{"compound": "intermetallic NiAu7", "space_group": "#225", "method": "DFT (r2SCAN)", "formation enthalpy [eV atom⁻¹]": 0.1}
{"compound": "Li4Zn4AsP3", "space_group": "#8", "method": "DFT (r2SCAN)", "remark": "doubtful", "electron band mass [mₑ]": 0.22}
{"compound": "TaTiW4Mo2", "space_group": "P-4m2", "method": "DFT (r2SCAN)", "phonon-limited in-plane resistivity ρab at 300 K [μΩ-cm]": 5.203, "phonon-limited electrical resistivity ρc at 300 K [μΩ-cm]": 5.184, "λep": 0.227, "electron mean free path at 300 K [nm]": 17.33}
{"compound": "mercury peroxide", "space_group": "#205", "system": "external pressure of 5 GPa", "method": "DFT (PBEsol)", "mean atomic volume [Å³ per atom]": 13, "experiment": "HgO2 (Pbca) at ambient pressure: volume = 14.62 Å³/atom (diffraction)"}
{"compound": "intermetallic OsPt4", "space_group": "#87", "method": "hybrid DFT (HSE06)", "remark": "without LO-TO splitting", "maximum zone-center phonon frequency (no LO-TO splitting) [cm-1]": 190}
{"compound": "zinc-blende MgSe", "space_group": "F-43m", "method": "DFT-LDA", "remark": "without LO-TO splitting", "maximum zone-center phonon frequency (no LO-TO splitting) [cm-1]": 280}
{"compound": "barium tungsten fluoride BaWF6", "space_group": "#225", "method": "DFT-LDA", "bulk modulus [GPa]": 61}
{"compound": "VWTaRu", "space_group": "F-43m", "method": "PET-OMAD-S (machine-learned potential)", "longitudinal wave speed cL in a polycrystal [km s⁻¹]": 5.138, "S-wave velocity of the polycrystalline material [km s⁻¹]": 2.660, "θD from elastic constants [K]": 360.8}
{"compound": "cesium rubidium manganese oxide CsRb2MnO4", "space_group": "#82", "system": "constrained to the CsRb2ReO4 lattice", "method": "hybrid DFT (HSE06)", "calculated band gap [eV]": 3.6}
{"compound": "Cs2Sn2Br4ClI", "space_group": "#38", "method": "hybrid DFT (HSE06)", "average distance between each Br atom and its closest neighbour [Å]": 2.843}
{"compound": "1T-platinum disulfide", "system": "(10-10) in-plane biaxial strain of +1.5%", "method": "HSE06+D3", "remark": "without LO-TO splitting", "maximum zone-center phonon frequency (no LO-TO splitting) [cm-1]": 349, "experiment": "PtS2 (P-3m1): highest zone-centre phonon = 343 cm⁻¹ (film, Raman)"}
{"compound": "Cd2ZnSeTe2", "space_group": "C222", "method": "LAK", "calculated Eg^dir [eV]": 1.111}
{"compound": "In4AlP4Bi", "space_group": "#44", "method": "hybrid DFT (HSE06)", "remark": "doubtful", "calculated band gap [eV]": 0.2}
{"compound": "tin silicide SnSi7", "space_group": "#215", "method": "EV93", "calculated band gap [eV]": 0.5}
{"compound": "intermetallic TaW3Ag2", "space_group": "#65", "method": "DFT (PBEsol)", "remark": "without LO-TO splitting", "maximum zone-center phonon frequency (no LO-TO splitting) [cm-1]": 209}
{"compound": "TaZrCN", "space_group": "#160", "method": "PBEsol+SOC", "remark": "doubtful: it includes the strain energy of another functional's geometry", "formation enthalpy [eV atom⁻¹]": -1.2}